At the HSE03 level, ZnBaCO$_{3}$F$_{2}$ in P6$_{3}$/m shows a computed E$_{g}$ of 6.83 eV.
According to r²SCAN, SrN$_{2}$ (strontium diazenide) in I4/mmm has a unit cell dimension a of 3.810 Å, a c of 6.287 Å, a volumetric mass density of 4.207 g cm⁻³ and a mean nearest-neighbor separation of 1.673 Å. As measured, SrN2 (I4/mmm) has a = 3.805, c = 6.296 Å (298 K, powder X-ray diffraction).
According to DD-RSH-CAM, solid hydrogen peroxide (HO) in P41212 (at 6 GPa) has a computed lowest direct band-gap energy E$_{dir}$ of 10.95 eV.
According to GGA-PBEsol, InCoMn$_{2}$ in F$\bar{4}$3m (-1% biaxial strain in the (111) plane) (remark: not the ground state) has a net magnetization of 1.88 Bohr magnetons per atom. As measured, unstrained InCoMn2 (F-43m) has a saturation moment per atom of 0.475 μB (polycrystal, 5 K, SQUID).
According to r2SCAN+D3(BJ)-ATM, Nb$_{8}$Te$_{3}$Se in I4mm has an E$_{f}$ of -0.42 eV atom⁻¹.
According to BLYP, Zn$_{3}$Rh$_{2}$Y in P6/mmm has a density of electronic states g(E) within roughly 0.2 eV on either side of the Fermi level of 0.599 states/eV per atom.
According to HISS+SOC, Hf$_{4}$AsGaN$_{2}$ in P$\bar{6}$m2 (on the lattice of Hf4AuGaN2) has a computed E$_{g}$ of 0.00 eV.
According to GGA-PBEsol, Nb3W5 in Cmmm has a volume of 16.3 Å³ per atom.
At the sX-LDA level, SeOF2 in P21/m (at 1 GPa) shows a computed E$_{g}$ of 5.36 eV.
According to GGA-PBEsol, tetragonal molybdenum dioxide (+3.6% shear strain between [110] and [001]) (remark: without LO-TO splitting) has a highest-frequency Γ mode without LO–TO splitting of 619 cm-1. In experiments on MoO2 (monoclinic, P21/c), the highest zone-centre phonon is 740 cm⁻¹ (film, Raman spectroscopy).
According to GGA-PBEsol, ZrMgTeO$_{6}$ in P312 (+3% biaxial strain in the (11-20) plane, other dimensions held) has an E(ε) − E(0) of 14.91 meV atom⁻¹ and a half-trace of the in-plane stress tensor (compression negative) of 5.931 GPa.
At the HSE level, Al$_{2}$GaHf in I4/mmm shows a density of electronic states g(E) within roughly 0.2 eV on either side of the Fermi level of 0.229 states/eV per atom, a mean Fermi velocity ⟨v$_{F}$⟩ of 9.099 10⁵ m/s, a G$_{VRH}$ of 88.91 GPa, a Young's modulus (Voigt–Reuss–Hill average) of 211.2 GPa, a C$_{11}$ of 202.0 GPa and a C$_{12}$ of 103.5 GPa.
At the MS-B86bl level, InZrSc$_{2}$ in P4/mmm shows a computed E$_{g}$ of 0.00 eV.
At the HSE level, Al$_{2}$ScN$_{3}$ in Imm2 shows a computed lowest direct band-gap energy E$_{dir}$ of 3.762 eV.
At the MVS level, InAgSr in Imm2 (-2.25% biaxial strain in the (001) plane) shows a computed E$_{g}$ of 0.00 eV.
According to HSE, Al$_{4}$CN$_{2}$O in I$\bar{4}$2m has a computed E$_{g}$ of 3.01 eV.
According to r2SCAN+rVV10, PbSn$_{2}$Cu$_{3}$ in R32 has a volume of 19.0 Å³ per atom.
At the GGA-PBEsol level, rhombohedral perovskite lanthanum gallate (+3.6% uniaxial strain along [1-100]) shows an E(ε) − E(0) of 10.11 meV atom⁻¹ and a stress along the uniaxial loading direction (positive for tension) of 7.584 GPa.
At the LDA level, CuPdRhZr in Pmmm (on the lattice of ZrRhPdAu) shows a density of electronic states g(E) within roughly 0.2 eV on either side of the Fermi level of 0.283 states/eV per atom and a mean Fermi velocity ⟨v$_{F}$⟩ of 3.181 10⁵ m/s.
At the HSE level, Bi2SiO5 in Cmc21 (-1% uniaxial strain along [100]) shows a computed E$_{g}$ of 3.96 eV.
According to r²SCAN, W3Ru in Immm has a volume of 15.4 Å³ per atom.
According to r²SCAN, RuVF$_{6}$ in R$\bar{3}$ has a density of electronic states g(E) within roughly 0.2 eV on either side of the Fermi level of 0.259 states/eV per atom, a spin polarization ratio near the Fermi energy of 100 % and a maximum spin magnetic moment on a single atom of 1.611 μB.
According to r2SCAN+D3(BJ), Sr$_{4}$TeSe$_{3}$ in Pmmm has a hole conductivity effective mass (directional harmonic mean) of 0.456 mₑ.
According to LDA, CdNaP in P6$_{3}$/mmc (remark: without LO-TO splitting) has a highest-frequency Γ mode without LO–TO splitting of 299 cm-1.
According to HSE, double perovskite tricalcium tungstate (+2.4% biaxial strain in the (100) plane) has a largest Ca–ligand distance in the first coordination shell of 2.841 Å and a lattice strain Δd/d$_{0}$ of the (100) planes of -1.619 %.
At the vdW-DF-C09 level, TaTiPd2Cu2Al2 in P-4m2 (remark: doubtful: it includes the strain energy of another functional's geometry) shows an E$_{f}$ of -0.42 eV atom⁻¹.
At the DD-r2SCANH level, InNaRb$_{2}$I$_{4}$ in P2/m shows a computed lowest direct band-gap energy E$_{dir}$ of 4.683 eV.
According to LDA, TiLi$_{2}$I$_{6}$ in R$\bar{3}$ (on the lattice of Li2HfI6) has a lowest optical phonon frequency at Γ (imaginary shown as negative) of 46.24 cm-1.
At the vdW-DF-C09 level, Zn$_{4}$HgS$_{3}$Te$_{2}$ in Imm2 shows an electron band mass of 0.08 mₑ.
At the HSE level, ZnMnP$_{2}$O$_{7}$ in C2 shows a maximum spin magnetic moment on a single atom of 4.613 μB.
At the MACE-MPA-0+D3(BJ) (machine-learned potential) level, Zn$_{2}$HgMgTe$_{4}$ in P3m1 (remark: without LO-TO splitting) shows a highest-frequency Γ mode without LO–TO splitting of 263 cm-1.
At the SevenNet-0 (machine-learned potential) level, AuV$_{2}$Ti in F$\bar{4}$3m shows a lowest optical phonon frequency at Γ (imaginary shown as negative) of 69.92 cm-1.